Calculated properties

LDA predicts that trigonal Te (space group P3121) has a volume per atom of 31 Å3/atom. Experiment gives it a volume of 33.99 Å³/atom (diffraction). PBEsol gives Hf4AlSiC2 (space group Pm, #6) (P = 20 GPa) a volume per atom of 14 Å3/atom. PBEsol gives SiC (space group R3m, #160) a volume per atom of 10 Å3/atom. Measurements on SiC (P3m1) find a volume of 10.34 Å³/atom (diffraction). PBE+D3 gives beta-BaCu2S2 ([100] axis strained uniaxially by +1%) a volume per atom of 19 Å3/atom. In experiments on unstrained BaCu2S2 (Pnma), the volume is 19.51 Å³/atom (diffraction). LDA predicts that ordered Mg0.2Hg0.8O (space group R3m, #160) has a volume per atom of 15 Å3/atom. PBE+D3(BJ) gives Janus SnSSe (space group P3m1) (-1.6% biaxial strain in the (0001) plane) a volume per atom of 24 Å3/atom. PBEsol predicts that Ni2InSb (space group P21, #4) (P = 9 GPa) has a volume per atom of 15 Å3/atom. PET-OMat-S (machine-learned potential) predicts that ordered Sn0.2Si0.8 (space group R3m, #160) has a volume per atom of 23 Å3/atom. PBEsol predicts that PtIrGe2 (space group Pmc21, #26) (biaxially strained by +1.6% in the (001) plane) has a volume per atom of 16 Å3/atom. PBEsol predicts that Si5CGe4 (space group Imm2, #44) has a volume per atom of 19 Å3/atom. PET-OMat-S (machine-learned potential) gives ordered Hf0.5Zr0.5O2 (space group P-4m2, #115) (biaxially strained by +2.4% in the (001) plane) a volume per atom of 12 Å3/atom. PBE+D3(BJ) gives VMoS2Se2 (space group P3m1, #156) (biaxially strained by +0.75% in the (0001) plane) a volume per atom of 18 Å3/atom.